compound; symmetry; functional; maximum local magnetic moment [μ_B]; J_s [T]; abs((N_↑ − N_↓)/(N_↑ + N_↓)) at E_F [%]; lowest energy among non-FM spin configurations, referenced to FM [meV per magnetic atom]; observed
YSc₃Fe₆Si₂; P3m1; DFT-r2SCAN; 2.44; 0.00; 13; -66; -
NiHf₂O₆; P2₁/c; r²SCAN+U; 0.76; 0.00; 100; 21; -
La₂TiWS₆; P1̄; r²SCAN+rVV10; 0.83; 0.01; 17; -11; -
cubic perovskite SRO; -; DFT-r2SCAN; 1.17; 0.40; 66; 18; SrRuO3 (Pnma): ordered moment = 1.4 μB (for Ru, at a low temperature, by neutron diffraction, on a powder), saturation magnetisation = 0.2 T